Computed values

- Na-Cd compound NaCd₃ (space group Pm-3m): PET-MAD-S 1.6 (machine-learned potential) (remark: without LO-TO splitting) highest-frequency Γ mode without LO–TO splitting 185 1/cm
- Ge₆PbSi₅ (space group P-4m2): PET-OMAD-S (machine-learned potential) (remark: without LO-TO splitting) highest-frequency Γ mode without LO–TO splitting 390 1/cm
- CsInMoO₈W (space group P3m1): CHGNet 0.3.0 (machine-learned potential) (remark: without LO-TO splitting) highest-frequency Γ mode without LO–TO splitting 918 1/cm
- Pb₂ZrTiO₆ (lead zirconium titanium oxide) (space group Pmm2): SevenNet-l3i5 (machine-learned potential) (remark: without LO-TO splitting) highest-frequency Γ mode without LO–TO splitting 736 1/cm
- rhombohedral BaO₃Ti, [0001] axis strained uniaxially by +1%: DFT (PBE) (remark: without LO-TO splitting) highest-frequency Γ mode without LO–TO splitting 552 1/cm; vs measured: unstrained BaO3Ti (R3m): highest zone-centre phonon 522 cm⁻¹ (single crystal, Raman scattering)
- hexagonal Si₂W (space group P6₂22), -3.6% (0001) biaxial strain: optB88-vdW (remark: without LO-TO splitting) highest-frequency Γ mode without LO–TO splitting 449 1/cm; vs measured: Si2W (I4/mmm): highest zone-centre phonon 450 cm⁻¹ (film, Raman scattering)
- B1 ClLi: PET-OMAD-S (machine-learned potential) (remark: without LO-TO splitting) highest-frequency Γ mode without LO–TO splitting 198 1/cm; vs measured: ClLi (Fm-3m): highest zone-centre phonon 201 cm⁻¹ (film, far-infrared transmission)
- Y₂ScGaN₄ (yttrium scandium gallium nitride) (space group P4mm), in the unit cell of Y₂ScInN₄: DFT (PBEsol) (remark: without LO-TO splitting) highest-frequency Γ mode without LO–TO splitting 650 1/cm
- Mg-W compound MgW (space group Cmmm): PET-OMAD-S (machine-learned potential) (remark: without LO-TO splitting) highest-frequency Γ mode without LO–TO splitting 287 1/cm
- Ni-Cu-Al compound NiCuAl (space group P3m1): EAM (force field) (remark: doubtful: it relaxed to a cell whose proportions differ from the given one's by over 8%; without LO-TO splitting) highest-frequency Γ mode without LO–TO splitting 250 1/cm
- CdSn₂ZnO₄ (cadmium tin zinc oxide) (space group P4mm): SevenNet-0+D3(BJ) (machine-learned potential) (remark: without LO-TO splitting) highest-frequency Γ mode without LO–TO splitting 522 1/cm
- ZrN (zirconium nitride) (space group F-43m): DFT (r2SCAN) (remark: without LO-TO splitting) highest-frequency Γ mode without LO–TO splitting 475 1/cm
- Ga₂SeTe₂, 2D form, in the unit cell of Sb₂SeTe₂: DFT (PBE) (remark: without LO-TO splitting) highest-frequency Γ mode without LO–TO splitting 174 1/cm
- CuGeO₂ (space group P4/nmm): rVV10 (remark: without LO-TO splitting) highest-frequency Γ mode without LO–TO splitting 597 1/cm
- Hf2ZrSnO8 (space group P-4m2): SevenNet-l3i5 (machine-learned potential) (remark: without LO-TO splitting) highest-frequency Γ mode without LO–TO splitting 664 1/cm
- MgZnTi₂O₆ (magnesium zinc titanium oxide) (space group C2/c): SevenNet-l3i5 (machine-learned potential) (remark: without LO-TO splitting) highest-frequency Γ mode without LO–TO splitting 863 1/cm
- zinc-blende AlAs (space group F-43m), -1% uniaxial strain along [111]: DFT (PBE) (remark: without LO-TO splitting) highest-frequency Γ mode without LO–TO splitting 350 1/cm; vs measured: unstrained AlAs (zinc blende, F-43m): highest zone-centre phonon 363 cm⁻¹ (Raman)
- Ba-Ag-Au-Bi compound Ba₂AgAuBi₂ (space group P-6m2), [0001] axis strained uniaxially by -3%: DFT-LDA (remark: without LO-TO splitting) highest-frequency Γ mode without LO–TO splitting 136 1/cm
- Pb₂ZrHfO₆ (lead zirconium hafnium oxide) (space group Pmm2): SevenNet-0 (machine-learned potential) (remark: without LO-TO splitting) highest-frequency Γ mode without LO–TO splitting 691 1/cm
- trigonal Se (space group P3₂21), -1.6% (0001) biaxial strain: PET-MAD-S 1.6+D3(BJ) (machine-learned potential) (remark: doubtful: it relaxed to a cell whose proportions differ from the given one's by over 8%; without LO-TO splitting) highest-frequency Γ mode without LO–TO splitting 216 1/cm; vs measured: unstrained Se (trigonal, P3121): highest zone-centre phonon 233 cm⁻¹ (vibrational spectroscopy)
- ScGaAl₂N₄ (scandium gallium aluminum nitride) (space group Pm): DFT (r2SCAN) (remark: without LO-TO splitting) highest-frequency Γ mode without LO–TO splitting 734 1/cm
- MoP (molybdenum phosphide) (space group P-6m2), (0001) in-plane biaxial strain of -2.4%, no out-of-plane cell relaxation: DFT-LDA (remark: without LO-TO splitting) highest-frequency Γ mode without LO–TO splitting 457 1/cm; vs measured: unstrained MoP (P-6m2): highest zone-centre phonon 409 cm⁻¹ (single crystal, Raman at room temperature)
- TiNbAl2 (space group R-3m): PET-OMat-S (machine-learned potential) (remark: without LO-TO splitting) highest-frequency Γ mode without LO–TO splitting 317 1/cm
- I₂Mg₄NSb (space group I-4m2): SevenNet-0 (machine-learned potential) (remark: without LO-TO splitting) highest-frequency Γ mode without LO–TO splitting 699 1/cm
- CuPt-ordered GaInSb₂ (space group R3m): DFT (r2SCAN) (remark: without LO-TO splitting) highest-frequency Γ mode without LO–TO splitting 208 1/cm
- InTe (space group Fm-3m): r2SCAN+D3(BJ) (remark: without LO-TO splitting) highest-frequency Γ mode without LO–TO splitting 89 1/cm
- InAlN₂ (indium aluminum nitride) (space group P3m1), [0001] axis strained uniaxially by -1%: DFT (PBE) (remark: without LO-TO splitting) highest-frequency Γ mode without LO–TO splitting 700 1/cm
- Pb₂ZrSnS₆ (lead zirconium tin sulfide) (space group Cm): MACE-MPA-0 (machine-learned potential) (remark: doubtful: it relaxed to a cell whose proportions differ from the given one's by over 8%; without LO-TO splitting) highest-frequency Γ mode without LO–TO splitting 392 1/cm
- LiAuF₆ (lithium gold fluoride) (space group R-3), -0.8% (0001) biaxial strain: DFT (r2SCAN) (remark: without LO-TO splitting) highest-frequency Γ mode without LO–TO splitting 629 1/cm
- Y₂ScInN₄ (yttrium scandium indium nitride) (space group P2/m), (010) in-plane biaxial strain of -1.5%, no out-of-plane cell relaxation: MACE-MPA-0+D3(BJ) (machine-learned potential) (remark: without LO-TO splitting) highest-frequency Γ mode without LO–TO splitting 594 1/cm
- TaN (tantalum nitride) (space group P6₃/mmc), -1.5% (0001) biaxial strain: DFT (r2SCAN) (remark: without LO-TO splitting) highest-frequency Γ mode without LO–TO splitting 550 1/cm
- ScAlN₂ (scandium aluminum nitride) (space group C2/m), +0.8% (010) biaxial strain: DFT (PBEsol) (remark: without LO-TO splitting) highest-frequency Γ mode without LO–TO splitting 700 1/cm